FeS₂I [C2/m], +4.5% biaxial strain in the (001) plane
functional: HSE06
highest spin moment of any atom: 1.298 Bohr magnetons

Ni₄CaSrF₁₂ [C2/m], +2% biaxial strain in the (001) plane
functional: HSE06
highest spin moment of any atom: 1.793 Bohr magnetons
E_strained − E_unstrained: 3.012 meV atom⁻¹
⟨σ_∥⟩ (tension positive): 1.978 GPa

cupric hexafluorosilicate [P-1]
functional: PBEsol
highest spin moment of any atom: 0.750 Bohr magnetons

ZnNiMn₂C [P4/mmm], spins up-up-down
functional: r2SCAN
highest spin moment of any atom: 3.471 Bohr magnetons

Sc2MnGeO6 [R3]
functional: BEEF-vdW
highest spin moment of any atom: 4.428 Bohr magnetons

CrNb₂Ti₂N₅ [R-3m], R-3m order with 14% unlike pairs
functional: HISS
highest spin moment of any atom: 2.483 Bohr magnetons

monoclinic gadolinium(III) oxide [C2/m]
functional: BEEF-vdW
highest spin moment of any atom: 6.761 Bohr magnetons

Cd₂GaFe₃ [P4/mmm]
functional: HSE06
remark: doubtful: the cells may differ in a second way, such as a distortion that only some of them made, so their differences needn't come from the stated change
highest spin moment of any atom: 3.215 Bohr magnetons

NiMnSc₂O₆ [P2₁/c]
functional: r2SCAN
highest spin moment of any atom: 2.907 Bohr magnetons

HfCrNaTe₄ [Cm], spins ferromagnetic
functional: HSE06
highest spin moment of any atom: 3.433 Bohr magnetons

Cr₂Sr₃O₈ [R-3m], +1.5% uniaxial strain along [0001]
functional: HSE06
highest spin moment of any atom: 1.130 Bohr magnetons

GaRuCl₆ [R-3]
functional: r2SCAN+D3(BJ)
highest spin moment of any atom: 0.747 Bohr magnetons

SnCoBr₆ [R-3]
functional: vdW-DF-cx
highest spin moment of any atom: 2.325 Bohr magnetons

H2FeO2 [C2/m]
functional: rev-vdW-DF2
remark: not the ground state
highest spin moment of any atom: 3.541 Bohr magnetons
observed: H2FeO2 (P-3m1): ordered moment = 3.5 μB (for Fe, 10 K, neutron powder diffraction)

C14H10Br4FeS9 [P-1], at 2 GPa
functional: r2SCAN0
highest spin moment of any atom: 4.077 Bohr magnetons

Pd₉MoTa₂ [P4/mmm]
functional: r2SCAN
remark: doubtful
highest spin moment of any atom: 2.731 Bohr magnetons

Sn₂FeMn₃F₁₂ [C2]
functional: HSE06
highest spin moment of any atom: 4.441 Bohr magnetons

MnIn2SnO6 [R3], +1.5% biaxial strain in the (10-10) plane
functional: HSE06
highest spin moment of any atom: 4.587 Bohr magnetons

Fe₁₃Ba₂O₂₂ [Cmce]
functional: N12-SX
highest spin moment of any atom: 4.166 Bohr magnetons

Rb2UBr6 [Fm-3m], +3% biaxial strain in the (001) plane
functional: PBEsol+SOC
highest spin moment of any atom: 1.658 Bohr magnetons
largest magnitude of the atomic orbital moment μ_L: 3.353 Bohr magnetons

Mn₃MgSeSTe₂ [Cm], on the lattice of MgCd3SeSTe2
functional: HSE06
highest spin moment of any atom: 4.566 Bohr magnetons

VGaSe₄ [P2₁2₁2]
functional: HSE06
highest spin moment of any atom: 1.743 Bohr magnetons

Mn2GeCl6 [C2/m], spins up-down-up-down
functional: LDA
highest spin moment of any atom: 4.380 Bohr magnetons
relative total energy (ferromagnetic start = 0): -15.24 meV per Mn atom

Ni₂AgAsO₆ [R3], spins ferromagnetic
functional: r2SCAN
highest spin moment of any atom: 1.618 Bohr magnetons